With SevenNet-0 (machine-learned potential), we obtain for ordered HgSe$_{0.75}$Te$_{0.25}$ in P3m1 (remark: without LO-TO splitting) a highest zone-center phonon frequency of 155 cm-1.

With GGA-PBEsol, we obtain for MoCo2 in Fd-3m (remark: without LO-TO splitting) a highest zone-center phonon frequency of 416 cm-1.

Calculations on ordered Sn$_{0.75}$Si$_{0.25}$S$_{2}$ in Pmmm with SevenNet-0 (machine-learned potential) (remark: doubtful: it relaxed to a cell whose proportions differ from the given one's by over 8%; without LO-TO splitting) yield a highest zone-center phonon frequency of 484 cm-1.

Calculations on InGaN2 in P3m1 with SevenNet-0 (machine-learned potential) (remark: without LO-TO splitting) yield a highest zone-center phonon frequency of 600 cm-1.

With GGA-PBEsol, we obtain for InO$_{4}$ScZn in R3m (+3% biaxial strain in the (0001) plane) (remark: without LO-TO splitting) a highest zone-center phonon frequency of 599 cm-1.

With GFN1-xTB (tight binding), we obtain for BN in P6$_{3}$/mmc (+2% biaxial strain in the (0001) plane) (remark: without LO-TO splitting) a highest zone-center phonon frequency of 1140 cm-1. In the lab, unstrained BN (hexagonal, AA' stacking, P63/mmc) shows a highest zone-centre phonon of 1367 cm⁻¹ (infrared spectroscopy).

With rev-vdW-DF2, we obtain for 2H-MoTe2 in P63/mmc (at 1 GPa) (remark: without LO-TO splitting) a highest zone-center phonon frequency of 287 cm-1. Measurements on MoTe2 (P63/mmc) at ambient pressure find a highest zone-centre phonon of 290 cm⁻¹ (micro-Raman).

Calculations on Mg$_{4}$N$_{4}$Ti in P$\bar{4}$3m with PET-OMAD-S (machine-learned potential) (remark: without LO-TO splitting) yield a highest zone-center phonon frequency of 622 cm-1.

With GGA-PBEsol, we obtain for AgNaSe in P4/nmm (remark: without LO-TO splitting) a highest zone-center phonon frequency of 170 cm-1.

Calculations on AlNbO$_{4}$ in Cmmm (+2% uniaxial strain along [001]) with LDA (remark: without LO-TO splitting) yield a highest zone-center phonon frequency of 836 cm-1.

With LDA, we obtain for ordered Cd$_{0.5}$Zn$_{0.5}$Te in P$\bar{4}$m2 (remark: without LO-TO splitting) a highest zone-center phonon frequency of 184 cm-1.

With MACE-MPA-0+D3(BJ) (machine-learned potential), we obtain for GeHf$_{3}$O$_{8}$ in Cmmm (remark: without LO-TO splitting) a highest zone-center phonon frequency of 778 cm-1.

With LDA, we obtain for BiO$_{6}$Pb$_{2}$Ta in I4/m (remark: without LO-TO splitting) a highest zone-center phonon frequency of 783 cm-1.

Calculations on B$_{4}$Ti$_{3}$V in Pm with PET-MAD-S 1.6 (machine-learned potential) (remark: without LO-TO splitting) yield a highest zone-center phonon frequency of 733 cm-1.

Calculations on AlN with BLYP (remark: without LO-TO splitting) yield a highest zone-center phonon frequency of 709 cm-1. In experiments on AlN (F-43m), the highest zone-centre phonon is 646 cm⁻¹ (film, infrared spectroscopic ellipsometry).

Calculations on a free-standing 2D crystal of PbSSeSn with GGA-PBEsol (remark: without LO-TO splitting) yield a highest zone-center phonon frequency of 262 cm-1.

With PET-OMat-S (machine-learned potential), we obtain for In$_{2}$S$_{3}$ in Cc (remark: without LO-TO splitting) a highest zone-center phonon frequency of 339 cm-1. As measured, In2S3 (tetragonal defect spinel, I41/amd) has a highest zone-centre phonon of 367 cm⁻¹ (Raman scattering).

With GGA-PBEsol, we obtain for N$_{2}$SiZn in P3m1 (-0.75% biaxial strain in the (0001) plane) (remark: without LO-TO splitting) a highest zone-center phonon frequency of 1009 cm-1.

With optB86b-vdW, we obtain for LiGa in Fd-3m (remark: without LO-TO splitting) a highest zone-center phonon frequency of 359 cm-1.

Calculations on Sr2RuNbO6 in P4/mmm with SevenNet-0 (machine-learned potential) (remark: without LO-TO splitting) yield a highest zone-center phonon frequency of 645 cm-1.

Calculations on C$_{7}$Si in P$\bar{4}$3m (+1.6% biaxial strain in the (001) plane) with PET-OMat-S (machine-learned potential) (remark: without LO-TO splitting) yield a highest zone-center phonon frequency of 1172 cm-1.

Calculations on Cs$_{2}$F$_{6}$MoNa in Fm$\bar{3}$m (-1.2% biaxial strain in the (111) plane) with PET-OMat-S (machine-learned potential) (remark: without LO-TO splitting) yield a highest zone-center phonon frequency of 477 cm-1.

Calculations on ordered Ba$_{0.5}$Sr$_{0.5}$Cd$_{5}$ in P6/mmm with PET-OMAD-S (machine-learned potential) (remark: without LO-TO splitting) yield a highest zone-center phonon frequency of 176 cm-1.

Calculations on ordered Ge$_{0.125}$Si$_{0.875}$C in R3m with PET-OMat-S (machine-learned potential) (remark: without LO-TO splitting) yield a highest zone-center phonon frequency of 903 cm-1.

Calculations on BaCClNS in P2$_{1}$/m (+1.5% uniaxial strain along [010]) with GGA-PBE (remark: without LO-TO splitting) yield a highest zone-center phonon frequency of 2077 cm-1.

With GGA-PBEsol, we obtain for ordered In$_{0.75}$Ga$_{0.25}$P in P$\bar{4}$3m (remark: without LO-TO splitting) a highest zone-center phonon frequency of 327 cm-1.

With r²SCAN, we obtain for TaInS2 in P63/mmc (remark: without LO-TO splitting) a highest zone-center phonon frequency of 395 cm-1.

With GFN1-xTB (tight binding), we obtain for N$_{5}$Ti$_{4}$V in R$\bar{3}$m (remark: without LO-TO splitting) a highest zone-center phonon frequency of 465 cm-1.

With GGA-PBEsol, we obtain for AsBInN in P3m1 (remark: without LO-TO splitting) a highest zone-center phonon frequency of 908 cm-1.

Calculations on B1 ClLi with PBE+D3(BJ) (remark: without LO-TO splitting) yield a highest zone-center phonon frequency of 225 cm-1. In experiments on ClLi (Fm-3m), the highest zone-centre phonon is 201 cm⁻¹ (film, far-infrared transmission).

Calculations on Al$_{2}$LuS$_{6}$Sc in P2$_{1}$/c with SevenNet-0 (machine-learned potential) (remark: without LO-TO splitting) yield a highest zone-center phonon frequency of 407 cm-1.

With r²SCAN, we obtain for cubic CTa (remark: without LO-TO splitting) a highest zone-center phonon frequency of 534 cm-1.